Simulation summary

ZnCd2Se3 (P3m1)
functional: revPBE0
calculated energy gap: 2.42 eV
measured: ZnCd2Se3 (alloy, P63mc): band gap 1.99 eV (295 K, photoluminescence)

RhCa2 (I4/mmm)
functional: PET-OMat-S (machine-learned potential)
average volume per atom: 27.4 Å³ per atom

PbNi9Fe2 (P4/mmm), at the lattice parameters of Fe2Ni9Ge
functional: r2SCAN
polycrystalline shear wave velocity: 3.208 km s⁻¹
θD from the mean sound velocity: 481.6 K

FeAcNaH6 (P3m1)
functional: PBEsol
G_Hill: 30.09 GPa
Hill Young's modulus EH: 77.12 GPa
stiffness matrix element C11: 132.3 GPa
stiffness matrix element C12: 37.27 GPa
stiffness matrix element C13: 28.92 GPa

Zn3Pd2Y (P6/mmm)
functional: PET-OMAD-S (machine-learned potential)
stiffness matrix element C44: 49.49 GPa
VRH Poisson's ratio: 0.313
aggregate compressional wave velocity VP: 4.675 km s⁻¹
polycrystalline shear wave velocity: 2.439 km s⁻¹
θD from the mean sound velocity: 319.1 K

Bi4SnS7 (Cm)
functional: PBEsol
average volume per atom: 25.1 Å³ per atom

NaLi2Ba3SbBi2 (Imm2)
functional: HSE06
remark: doubtful: it includes the strain energy of another functional's geometry
total energy with respect to the Amm2-ordered phase: -0.156 meV atom⁻¹

TiKF2Cl2 (P4/mmm)
functional: LDA
density of states within about 0.2 eV of the Fermi energy: 0.438 states/eV per atom
spin polarisation of the electronic states near the Fermi level: 97.48 %
maximum site-projected spin moment: 0.903 μ_B

Al2Au2Ni2ZrHf (P3m1)
functional: HSE06
density of states within about 0.2 eV of the Fermi energy: 0.344 states/eV per atom

In7GaSb5As3 (P3m1)
functional: HSE06
calculated energy gap: 0.00 eV

HfRh4Cu2Si (P4/mmm)
functional: optB88-vdW
average volume per atom: 14.0 Å³ per atom

TiHf2Cu6As6 (P-31m)
functional: PBEsol
average volume per atom: 16.3 Å³ per atom

TaLaN2O (P3221)
functional: MACE-MPA-0 (machine-learned potential)
heat of formation: -2.06 eV per atom

Cs3InBr6 (Fm-3m)
functional: LDA
remark: doubtful: it includes the strain energy of another functional's geometry
heat of formation: -1.65 eV per atom

MgSnPbTe3 (Imm2), biaxial ε∥ = +1%, (100) plane
functional: GW (G0W0 from HSE06)
calculated energy gap: 0.50 eV

DyNaO2 (R-3m)
functional: PBEsol
heat of formation: -2.80 eV per atom

Cu2Co2Hf3 (I4/mmm), P = 3 GPa
functional: r2SCAN
calculated energy gap: 0.00 eV

Mo6Ta5Nb (Immm)
functional: r2SCAN
average volume per atom: 16.6 Å³ per atom

Zn3Hg2S5 (R3m), under uniaxial strain of -3% in the [1-100] direction
functional: Stillinger-Weber (force field)
average volume per atom: 21.6 Å³ per atom

Bi2AgF8 (C2/m), P = 10 GPa
functional: PBEsol
average volume per atom: 11.9 Å³ per atom

Ta2CoZn (P4/mmm)
functional: HSE06
calculated energy gap: 0.00 eV

Sn2InAuNi8 (P3m1)
functional: vdW-DF2
average volume per atom: 15.5 Å³ per atom

PtBa2O2F2 (I4/mmm)
functional: PBEsol
density of states within about 0.2 eV of the Fermi energy: 0.421 states/eV per atom

Fe4CuV5 (P4/mmm)
functional: PBEsol
average volume per atom: 11.6 Å³ per atom